Computed values

| crystal | space group | experiment | theory | theoretical band gap [eV] |
|---|---|---|---|---|
| monoclinic CoF6Tl2 | C2/m, no. 12 | - | HSE06 hybrid DFT | 0.28 |
| monoclinic Br5KPu | C2/c, no. 15 | - | HSE06 hybrid DFT | 1.96 |
| alpha-AgO3V | - | - | r2SCAN meta-GGA | 2.00 |
| cubic CaCs2F6Mn | Fm-3m, no. 225 | - | HSE06 hybrid DFT | 5.98 |
| monoclinic BF6HRb2 | Cm, no. 8 | - | HSE06 hybrid DFT | 8.95 |
| hexagonal FeS2Ti6 | P-62m, no. 189 | - | r2SCAN meta-GGA | 0.00 |
| Ca2RhIrGa | Imm2 | - | r2SCAN meta-GGA | 0.00 |
| monoclinic Au3InMg | Cm, no. 8 | - | HSE06 hybrid DFT | 0.00 |
| monoclinic Cl6InK2Na3 | C2/m, no. 12 | - | HSE06 hybrid DFT | 3.78 |
| rhombohedral Cl3PS4Sn3 | R3, no. 146 | - | r2SCAN+rVV10 | 2.60 |
| Ca3Mg2Au2P4 | P-3m1 | - | HSE06 hybrid DFT | 0.15 |
| monoclinic Bi2OS2 | C2/m, no. 12 | Bi2OS2 (P4/nmm): optical gap = 0.99 eV (from a Tauc plot that assumes a direct transition, at an unstated temperature, by diffuse reflectance, on a powder) | HSE06 hybrid DFT | 2.03 |
| monoclinic H2PbS2 | Pm, no. 6 | - | HSE06 hybrid DFT | 1.98 |
| monoclinic F4FeGe | C2/c, no. 15 | - | r2SCAN+U+rVV10 | 3.01 |
| cubic CaMg3 | Fm-3m, no. 225 | - | r2SCAN meta-GGA | 0.00 |
| BaAu2GeS4 | C2221 | - | HSE06 hybrid DFT | 1.75 |
| triclinic C28H29ClCuN3O4 | P1, no. 1 | - | HSE06 hybrid DFT | 3.60 |
| triclinic Br6CsHOs | P-1, no. 2 | - | HSE06 hybrid DFT | 1.37 |
| aleksite (Bi2PbS2Te2) | - | - | r2SCAN+rVV10 | 0.63 |
| triclinic C20H22Br2N2O2 | P-1, no. 2 | - | HSE06 hybrid DFT | 3.23 |
| cubic As2Au | Pa-3, no. 205 | - | HSE06 hybrid DFT | 0.00 |
| CsRb2Tl3F6 | C2/m | - | r2SCAN meta-GGA | 3.83 |
| CuPdF5 | C2/c | - | HSE06 hybrid DFT | 1.47 |
| orthorhombic Ca2CuGe3 | Pmm2, no. 25 | - | r2SCAN meta-GGA | 0.00 |